At the rMS-RPBEl level, BaPdRuGe2 [I-4m2] shows a volume of 22 Å3/atom. According to LDA, SnSb (tin antimonide) [Pmna] (4/4 SL) has a volume of 27 Å3/atom. Measurements on SnSb (Fm-3m) find a volume of 28.79 Å³/atom (diffraction). According to PET-OMat-S (machine-learned potential), SrCaMg2Cu4 [P4/mmm] (2 + 2 superlattice) has a volume of 20 Å3/atom. According to EAM (force field), MoNi$_3$Cu$_2$Pd$_2$ [Pm] (2/2 SL) has a volume of 13 Å3/atom. According to SevenNet-l3i5 (machine-learned potential), HfTiIr$_2$ [Pmma] (4/4 SL) has a volume of 16 Å3/atom. At the r²SCAN level, AlB$_2$ (aluminium diboride) [P6/mmm] shows a volume of 8 Å3/atom. At the r²SCAN level, MgAu2Ga [P63/mmc] shows a volume of 18 Å3/atom. When it is measured, the volume is 17.91 Å³/atom (297 K, diffraction). At the PBEsol level, MoWB [P4/mbm] (1/1 SL) shows a volume of 12 Å3/atom. At the HSE06 level, Ba2Sr2SeSTe2 [Pm] (2 + 2 superlattice) shows a volume of 36 Å3/atom. At the PET-OMat-S (machine-learned potential) level, CrB$_4$ (chromium tetraboride) [Pnnm] shows a volume of 7 Å3/atom. Experimentally, CrB4 (Immm) has a volume of 7.48 Å³/atom (293 K, diffraction). At the HSE06 level, Ti$_2$Al$_3$Pt$_3$ [R$\bar{3}$m] (1/1 SL) shows a volume of 15 Å3/atom. According to EAM (force field), Zr$_8$FeNiCo$_2$ [P42$_1$2] (2/2 SL) (remark: doubtful: it relaxed to a cell whose proportions differ from the given one's by over 8%) has a volume of 18 Å3/atom. According to PBEsol, Ag2AlGaO4 [P-3m1] (3 + 3 superlattice) has a volume of 11 Å3/atom. According to SG4, A15 Nb$_3$In has a volume of 18 Å3/atom. Experiment gives it a volume of 18.64 Å³/atom (diffraction). At the LDA level, FeIr$_4$ZnGa$_2$ [P4/mmm] shows a volume of 13 Å3/atom. At the HSE06 level, MgCdZnHgSe$_4$ [Pm] (2/2 SL) shows a volume of 27 Å3/atom. At the r²SCAN level, CdSiP$_2$ (cadmium silicon diphosphide) [I$\bar{4}$2d] shows a volume of 21 Å3/atom. At the MACE-MPA-0 (machine-learned potential) level, TaCr$_2$ [Fd$\bar{3}$m] shows a volume of 14 Å3/atom. As measured, TaCr2 (P63/mmc) has a volume of 14.11 Å³/atom (diffraction). According to HSEsol, A15 Mo$_3$Ga [Pm$\bar{3}$n] has a volume of 15 Å3/atom. As measured, it has a volume of 15.05 Å³/atom (45 K, diffraction). At the SevenNet-l3i5 (machine-learned potential) level, DyCuOTe [P4/nmm] shows a volume of 19 Å3/atom. According to r²SCAN, Mg2Zn4S4TeSe [Cm] has a volume of 23 Å3/atom. According to PBEsol, Sr$_2$CdNBi [P4/mmm] has a volume of 25 Å3/atom. According to PBEsol, AgCuCdSnSe2S2 [P-4] (2 + 2 superlattice) has a volume of 24 Å3/atom. At the r²SCAN level, BaSrO$_4$ [P$\bar{1}$] (2/2 SL) (remark: doubtful: two programs disagree under PBEsol) shows a volume of 16 Å3/atom.